rutile VO2 (P42/mnm), (001) surface, 4.3 Å film / DFT (PBEsol) / magnetic moment per atom 0.11 Bohr magnetons per atom
orthorhombic FePdNi intermetallic (No. 44) / DFT-LDA / magnetic moment per atom 1.23 Bohr magnetons per atom
V2RuFe (P4/mmm), (110) surface, 6.2 Å film / DFT (PBEsol) / magnetic moment per atom 0.02 Bohr magnetons per atom
cubic gadolinium indium nitride (Gd3InN) (No. 221) / DFT (PBEsol) / magnetic moment per atom 4.26 Bohr magnetons per atom
Mn2CdSi (P4/mmm), (110) surface, 5.8 Å film / DFT-LDA / magnetic moment per atom 1.42 Bohr magnetons per atom
L12 Fe3Ni (No. 221) / WC / magnetic moment per atom 1.98 Bohr magnetons per atom
CeAsS (P4/nmm) / DFT (PBE) / magnetic moment per atom 0.21 Bohr magnetons per atom
CsCl-type GdCd (Pm-3m) / r2SCAN meta-GGA / magnetic moment per atom 3.91 Bohr magnetons per atom
tetragonal iron copper palladium nitride (Fe2CuPdN) (No. 123) / DFT (PBE) / magnetic moment per atom 1.10 Bohr magnetons per atom
rhombohedral CrSiTe3 (No. 148) / rVV10 / magnetic moment per atom 0.60 Bohr magnetons per atom [experiment: saturation moment per atom = 0.56 μB (single crystal, 2 K, vibrating sample magnetometry)]
orthorhombic NiFe intermetallic (No. 65), (010) face, 21.5 Å slab / DFT (PBE) / magnetic moment per atom 1.67 Bohr magnetons per atom
bcc Fe(111) surface, 4.8 Å slab / DFT (PBEsol) / magnetic moment per atom 2.59 Bohr magnetons per atom
orthorhombic Fe2PtPd intermetallic (No. 47), (110) face, 6.5 Å slab / DFT (PBEsol) / magnetic moment per atom 1.70 Bohr magnetons per atom
rhombohedral Fe4CoNi2 intermetallic (No. 166), (0001) face, 11.5 Å slab / DFT (PBE) / magnetic moment per atom 2.05 Bohr magnetons per atom
MnRh (Pm-3m), (110) surface, 8.4 Å film / DFT-LDA / magnetic moment per atom 1.87 Bohr magnetons per atom
orthorhombic Fe2CoNi intermetallic (No. 47), (110) face, 8.2 Å slab / DFT (PBE) / magnetic moment per atom 1.93 Bohr magnetons per atom
full-Heusler Co2SnTi / DFT (PBE) / magnetic moment per atom 0.48 Bohr magnetons per atom [experiment: saturation moment per atom = 0.49 μB]
Pr2O3 (P-3m1) / WC / magnetic moment per atom 0.80 Bohr magnetons per atom
rhombohedral manganese iron cobalt silicide (MnFeCo6Si8) (No. 146) / DFT-LDA / magnetic moment per atom 0.05 Bohr magnetons per atom
FeCo3 intermetallic, (001) film, around 8 Å thick, {111} surface in the parent cubic setting / DFT-LDA / magnetic moment per atom 1.83 Bohr magnetons per atom
tetragonal titanium chromium nitride (TiCrN2) (No. 123), (110) face, 6.2 Å slab / DFT (PBEsol) / magnetic moment per atom 0.69 Bohr magnetons per atom
Mo2Fe intermetallic, (001) film, ~13 Å thick ({110} of the parent cubic lattice), outermost Mo replaced by Re / PW91 / magnetic moment per atom 0.75 Bohr magnetons per atom
Ru2CoNi (Pmmm), (110) surface, 8.4 Å film / r2SCAN+rVV10 (remark: doubtful) / magnetic moment per atom 0.53 Bohr magnetons per atom
cubic CoPd3 intermetallic (No. 221) / LDA (VWN) / magnetic moment per atom 0.77 Bohr magnetons per atom [experiment: CoPd3 (phase not stated): saturation moment per atom = 0.85 μB (extrapolated to 0 K and infinite field, magnetic induction)]